Calculated properties

r2SCAN-L predicts that tetragonal Ru3Ni3GeSi5 in P4mm has a calculated energy gap of 0.00 eV.

LDA gives trigonal VZrPt2S8 in P3m1 (under an applied pressure of 0.5 GPa) a total magnetic moment per atom of 0.09 μB/atom.

PBEsol gives rhombohedral Co5Cu3 in R-3m ((0001) biaxial strain, ε = +1.5%) a total magnetic moment per atom of 1.06 μB/atom.

HSE06+D3(BJ) gives triclinic C6H2B2Cl2O4 in P-1 (under an applied pressure of 4 GPa) an average volume per atom of 10.7 Å³/atom. When C6H2B2Cl2O4 (P-1) at ambient pressure is measured, the volume is 13.04 Å³/atom (100 K, diffraction).